Task: estimate the r²SCAN result for ScRu2Ga2 (P4/mbm).
Answer: near-Fermi-level density of states (DOS, window half-width ≈ 0.2 eV) 0.343 states/eV per atom

Q: What does PET-MAD-S 1.6 (machine-learned potential) give for the Ba_i (q = 0) defect in RhIrBaB2 (I-4m2, tetragonal) (25-atom supercell, elemental reference states)?
A: The defect formation enthalpy ΔHf is 3.41 eV.

Task: estimate the r²SCAN+SOC result for a (101)-oriented AlRu2Sc3 surface (P4/mmm, tetragonal) (6.1 Å thick).
Answer: calculated bandgap 0.00 eV

Q: What does r²SCAN give for a (11-20)-oriented CdKSbCl6 surface (P312, trigonal) (6.8 Å thick)?
A: The average nearest-neighbour interatomic distance is 2.514 Å, the film thickness measured between the outermost atomic centers is 5.912 Å and the shortest interatomic contact is 2.384 Å.

Q: What does PET-OMat-S (machine-learned potential) give for InNi2Ti2Sb (I-42d, tetragonal)?
A: The Hill-averaged shear modulus GH is 62.75 GPa, the VRH Young's modulus is 160.2 GPa, the c11 is 209.0 GPa, the c12 is 74.31 GPa, the c13 is 74.68 GPa and the c33 is 207.9 GPa.

Task: estimate the rVV10 result for the Ga_Zn defect in ordered Mg1.5Zn0.5ScAu (P-4m2, tetragonal) (1 out of 4).
Answer: near-Fermi-level density of states (DOS, window half-width ≈ 0.4 eV) 0.502 states/eV per atom

Task: estimate the DD-RSH-CAM result for monazite-type BiPO4.
Answer: calculated largest eigenvalue gap in the neighborhood of the Fermi level 6.590 eV and calculated HOMO-LUMO energy gap ΔEHL 6.590 eV
Experiment gives BiPO4 (P21/c) a band gap of 4.49 eV (powder, diffuse reflectance).

Q: What does HSE06 give for the (11-20) surface of RbMgSbBr6 (P312) (3.5 Å film) (remark: doubtful: the cell's symmetry or starting geometry may have kept it from a lower structure)?
A: The CBM depth below vacuum is 4.00 eV.